crystal & space group & system & method & remark & result & experiment \\
\hline
VCd3 & I4/mmm & - & PET-OMat-S (machine-learned potential) & doubtful: it relaxed to a cell whose proportions differ from the given one's by over 8% & shear modulus (Hill average) 16.67 GPa; Young's modulus (Hill average) 45.79 GPa; elastic constant C11 83.11 GPa; elastic constant C12 47.98 GPa; elastic constant C13 57.60 GPa; elastic constant C33 59.67 GPa & - \\
L12 ScGa3 & Pm-3m & - & PET-OMAD-S (machine-learned potential) & - & shear modulus (Hill average) 38.99 GPa; Young's modulus (Hill average) 100.2 GPa; elastic constant C11 134.2 GPa; elastic constant C12 49.59 GPa; elastic constant C44 36.92 GPa; Poisson's ratio (Hill average) 0.285 & - \\
Cu2ScGaO4 & R-3m & m/n superlattice, m = 1, n = 1 & DFT-PBEsol & - & shear modulus (Hill average) 51.40 GPa; Young's modulus (Hill average) 139.0 GPa; elastic constant C11 219.7 GPa; elastic constant C12 82.04 GPa; elastic constant C13 111.4 GPa; elastic constant C33 445.2 GPa & - \\
IrRhAl2 & P4/mmm & - & DFT-PBE & - & shear modulus (Hill average) 95.87 GPa; Young's modulus (Hill average) 250.1 GPa; highest zone-centre vibration of the computed cell 335.7 cm⁻¹; Poisson's ratio (Hill average) 0.304; longitudinal speed of sound in a polycrystal 5.663 km/s; transverse speed of sound in a polycrystal 3.002 km/s & - \\
zinc-blende ZnSe & F-43m & -2% biaxial strain in the (111) plane & DFT-PBEsol & - & shear modulus (Hill average) 28.57 GPa; Young's modulus (Hill average) 75.94 GPa; energy relative to the unstrained cell 8.521 meV/atom; Poisson's ratio (Hill average) 0.329; longitudinal speed of sound in a polycrystal 4.506 km/s & unstrained ZnSe (F-43m): shear modulus 29.1 GPa, Young's modulus 71 GPa (298 K, Irtran 4), longitudinal speed of sound 4.27 km/s (298 K); unstrained ZnSe (zinc blende, F-43m): Poisson's ratio 0.28 \\
TaSiAs & P4/nmm & - & PET-OMAD-S (machine-learned potential) & - & shear modulus (Hill average) 94.72 GPa; Young's modulus (Hill average) 237.9 GPa; elastic constant C11 242.2 GPa; elastic constant C12 125.4 GPa; elastic constant C13 104.5 GPa; elastic constant C33 311.1 GPa & - \\
rock salt NaF & Fm-3m & - & DFT-PBEsol & - & shear modulus (Hill average) 31.49 GPa; Young's modulus (Hill average) 77.74 GPa; elastic constant C11 102.8 GPa; elastic constant C12 21.77 GPa; elastic constant C44 26.59 GPa; Poisson's ratio (Hill average) 0.234 & shear modulus 31 GPa (cubic, polycrystal, 293 K), Young's modulus 76 GPa, C11 97 GPa (295 K), C12 24.6 GPa (at 300 K, on a single crystal), C44 28 GPa (single crystal, 298 K, adiabatic), Poisson's ratio 0.24 (single crystal, 300 K, isotropic average of handbook single-crystal elastic constants) \\
rock-salt PbSe & Fm-3m & - & DFT-PBEsol & - & shear modulus (Hill average) 30.40 GPa; Young's modulus (Hill average) 76.78 GPa; elastic constant C11 138.7 GPa; elastic constant C12 11.56 GPa; elastic constant C44 17.63 GPa; highest zone-centre vibration of the computed cell 88.98 cm⁻¹ & shear modulus 25.3 GPa (rock salt, ultrasonic sound velocity), Young's modulus 66.9 GPa (clausthalite), C11 123.7 GPa (300 K), C12 19.3 GPa (300 K), C44 16 GPa (cubic) \\
antifluorite Li2S & Fm-3m & - & PET-OMAD-S (machine-learned potential) & - & shear modulus (Hill average) 31.25 GPa; Young's modulus (Hill average) 73.42 GPa; elastic constant C11 78.80 GPa; elastic constant C12 17.05 GPa; elastic constant C44 31.50 GPa; Poisson's ratio (Hill average) 0.175 & - \\
Ga2AlN3 & I-4m2 & under biaxial strain of +0.5% in the (001) plane & DFT-PBEsol & - & shear modulus (Hill average) 109.0 GPa; Young's modulus (Hill average) 274.6 GPa; elastic constant C11 370.1 GPa; elastic constant C12 54.00 GPa; elastic constant C13 150.5 GPa & - \\
Mo3Ni & Pm-3m & - & PET-OMAD-S (machine-learned potential) & - & shear modulus (Hill average) 61.08 GPa; Young's modulus (Hill average) 169.7 GPa; elastic constant C11 276.4 GPa; elastic constant C12 245.5 GPa; elastic constant C44 138.2 GPa; Poisson's ratio (Hill average) 0.389 & - \\
InAg2Sb & P-6m2 & - & PET-MAD-S 1.6 (machine-learned potential) & - & shear modulus (Hill average) 8.71 GPa; Young's modulus (Hill average) 24.97 GPa; elastic constant C11 71.42 GPa; elastic constant C12 70.55 GPa; elastic constant C13 40.75 GPa; elastic constant C33 120.4 GPa & - \\
AgPdSn2 & P-3m1 & - & MACE-MPA-0 (machine-learned potential) & - & shear modulus (Hill average) 15.60 GPa; Young's modulus (Hill average) 43.24 GPa; elastic constant C11 77.16 GPa; elastic constant C12 62.04 GPa; elastic constant C13 42.66 GPa; elastic constant C33 120.9 GPa & - \\
Na3Sc2InS6 & C2/m & - & PET-OMAD-S (machine-learned potential) & - & shear modulus (Hill average) 31.52 GPa; Young's modulus (Hill average) 78.40 GPa; highest zone-centre vibration of the computed cell 320.7 cm⁻¹; energy of mixing from NaInS2 and NaScS2 in the R-3m structure 18.32 meV/atom; Poisson's ratio (Hill average) 0.244; longitudinal speed of sound in a polycrystal 5.381 km/s & - \\
wurtzite MgS & P6_3mc & - & DFT-PBEsol & - & shear modulus (Hill average) 17.67 GPa; Young's modulus (Hill average) 48.14 GPa; elastic constant C11 84.77 GPa; elastic constant C12 50.35 GPa; elastic constant C13 44.20 GPa & - \\
wurtzite GaP & P6_3mc & - & DFT-PBEsol & - & shear modulus (Hill average) 52.03 GPa; Young's modulus (Hill average) 129.5 GPa; elastic constant C11 160.6 GPa; elastic constant C12 53.74 GPa; elastic constant C13 36.11 GPa & GaP (F-43m): shear modulus 56.5 GPa, Young's modulus 140 GPa \\